Calculations on CoGe (space group Pnma) with r2SCAN meta-GGA yield a calculated electronic band gap of 0.17 eV. As measured, CoGe (P213) has a band gap of 0 eV (metallic, no gap).
With r²SCAN+U, we obtain for Cs2NiFeO4 (space group #5) a density of 5.10 g/cm3 and an energy relative to competing phases of 37 meV/atom.
Calculations on NbMoO4 (space group #65) with r²SCAN+U yield a bulk modulus of 222 GPa.
With r2SCAN meta-GGA, we obtain for the Mn4Ge(310) surface (space group #87) a surface energy σ of 1.58 J/m².
With r2SCAN meta-GGA, we obtain for Hf2Ni5N (space group #51) a maximum atomic magnetic moment μ_max of 0.53 Bohr magnetons, a magnetic polarization J of 0.00 T, a spin polarization ratio at the Fermi energy (absolute value) of 0.00 % and an E(lowest non-FM order) − E(FM) of -6 meV per magnetic atom.
With HSE06 hybrid DFT, we obtain for NaMgZnTa2N5 (space group #9) a ΔHf of -0.88 eV per atom.
With r²SCAN+rVV10, we obtain for CdI2-type CoBr2 a bulk modulus of 26 GPa. When CoBr2 (P-3m1) is measured, the bulk modulus is 24.9 GPa.
Calculations on MgZrAs2Se6 (space group #162) with r²SCAN+rVV10 yield a net magnetization of 0.00 μB per atom.
With the RPA on the bulk modulus (on r²SCAN's orbitals), we obtain for ThGe (space group #225) a random phase approximation (RPA) bulk modulus B of 97 GPa.
With r2SCAN meta-GGA, we obtain for the Pd13S2(010) surface (space group #2) a surface energy σ of 1.21 J/m².
Calculations on Nb5N6 (space group P63/mcm) with r2SCAN meta-GGA yield a ΔHf of -1.28 eV per atom.
With r²SCAN+U, we obtain for SrNiO(BO3) (space group #62) (remark: the magnetic order is undecided) a net magnetization of 0.14 μB per atom.
Calculations on Sc2TiAl (space group #57) with r2SCAN meta-GGA yield a density of 3.38 g/cm3, an energy relative to competing phases of 23 meV/atom, an energy of cohesion of 4.36 eV per atom and a N(EF) of 0.62 per eV per atom.
With AFQMC on cohesion (against r²SCAN), we obtain for BeB2O4 (space group P21/m) an auxiliary-field quantum Monte Carlo correction to the cohesive energy of -0.09 eV per atom.
Calculations on ordered KGa0.5Al0.5S2 (space group #82) with r2SCAN meta-GGA yield a bulk modulus of 35 GPa.
Calculations on BiGa3O6 (space group #147) (spin polarisation off) with r²SCAN+rVV10 yield a ΔHf of -1.89 eV per atom.